Simulation summary

Q: What does r2SCAN give for Mg2TiGeO6 [R3] (lattice parameters set to Mg2SnGeO6 values) (remark: doubtful)?
A: The mean electron effective mass is 2.32 m_e.

Task: estimate the PBE result for Mg3Zn2O5 [R-3m] (remark: doubtful: it includes the strain energy of another functional's geometry).
Answer: formation energy -2.1 eV/atom

Task: estimate the PET-OMat-S (machine-learned potential) result for NaBiTiSnO6 [R3] (uniaxial strain ε = -1% along [11-20]).
Answer: volume 13 Å³/atom

Task: estimate the PBEsol result for CaSnO3 [R-3] (at 6 GPa).
Answer: lattice constant a 5.458 Å, lattice constant c 14.90 Å, density 5.359 g/cm³, mean distance to the nearest neighbour 2.082 Å, shortest distance from O to its first shell of neighbours 2.042 Å and longest distance from O to its first shell of neighbours 2.397 Å
In the lab, CaSnO3 (R-3) at ambient pressure shows a = 5.487, c = 15.287 Å (diffraction). In the lab, CaSnO3 (perovskite type, Pnma) at ambient pressure shows a density of 5.572 g/cm³ (X-ray cell volume).

Task: estimate the PBEsol result for GaF3 (gallium fluoride) [R-3c].
Answer: static dielectric constant 7

Task: estimate the r2SCAN result for TaZn2 [Fd-3m] (lattice parameters set to MgZn2 values).
Answer: density of states within about 0.2 eV of the Fermi level 0.427 states/eV per atom

Task: estimate the PBEsol result for CaCd2P2 [P-3m1] (remark: doubtful).
Answer: mean electronic relative permittivity 12.15 and long-wavelength refractive index (mean over directions) 3.486

Task: estimate the PBE result for Ga2AlN3 [R3] (+1.2% biaxial strain in the (0001) plane).
Answer: static dielectric constant 10

Q: What does r²SCAN+rVV10 give for Sr2TiFeO6 [P4/mmm]?
A: The formation energy is -2.9 eV/atom.

Q: What does r²SCAN+D3(BJ) give for InGaSSe [P-6m2]?
A: The formation energy is -0.7 eV/atom.

Task: estimate the PBE result for InGaPSb [Pmm2] (+2.4% biaxial strain in the (100) plane, other dimensions held).
Answer: energy relative to the unstrained cell 11.88 meV/atom and mean in-plane stress, positive in tension 2.731 GPa

Q: What does PBE give for GeSiO4 [C2] ((001)-plane biaxial strain: -3.6%)?
A: The lattice constant a is 4.863 Å, the lattice constant b is 8.662 Å, the lattice constant c is 8.623 Å, the density is 3.013 g/cm³, the mean distance to the nearest neighbour is 1.657 Å and the shortest distance from Ge to its first shell of neighbours is 1.741 Å.

Task: estimate the PBE result for GaAlSb2 [C2/m].
Answer: lowest optical phonon at the zone centre (negative if imaginary) 35.08 cm⁻¹

Task: estimate the PBEsol result for ScCoSi [Pnma] (uniaxial strain ε = -0.75% along [100]).
Answer: volume 14 Å³/atom

Task: estimate the AM05 result for ZrMoWTiO8 [Pm] (remark: doubtful).
Answer: largest spin moment on one atom 0.888 μB

Q: What does PBE give for a 2D form of WPCl?
A: The computed band gap is 0.8 eV.

Q: What does r2SCAN give for GeSi9 [I-4m2]?
A: The hole mass (harmonic mean over directions) is 0.209 m_e.

Task: estimate the RPBE result for HfNbCl6 [Fm-3m].
Answer: Poisson's ratio (Hill average) 0.289, longitudinal speed of sound in a polycrystal 5.075 km/s, transverse speed of sound in a polycrystal 2.765 km/s and elastic Debye temperature 294.7 K

Q: What does PBE+D3(BJ) give for WMoS2Se2 [Cm] (+1.2% shear deformation between [010] and [001])?
A: The energy relative to the unstrained cell is 0.709 meV/atom and the shear stress is 1.028 GPa.

Task: estimate the PBE result for BaSrHf2O6 [P4/mmm] ((001)-plane biaxial strain: -1.5%).
Answer: computed band gap 3.7 eV

Q: What does PBEsol give for Co3Ni3Sn4TeS3 [Cm] (uniaxial strain ε = -2.4% along [010])?
A: The density of states within about 0.4 eV of the Fermi level is 0.646 states/eV per atom, the energy relative to the unstrained cell is 3.577 meV/atom and the uniaxial stress, positive in tension is -3.129 GPa.

Task: estimate the PBE+D3(BJ) result for Zr4SSe5Te2 [Pm].
Answer: volume 25 Å³/atom

Q: What does PBEsol give for Mg6N2PSb [P4/mmm] (uniaxial strain ε = -3.6% along [110])?
A: The volume is 15 Å³/atom.

Q: What does PBEsol give for NaInS2 [I-42d]?
A: The density is 3.208 g/cm³, the mean distance to the nearest neighbour is 2.538 Å, the lattice constant a is 6.476 Å, the lattice constant c is 9.968 Å and the mean distance from the In site to its 6 nearest neighbours is 3.003 Å.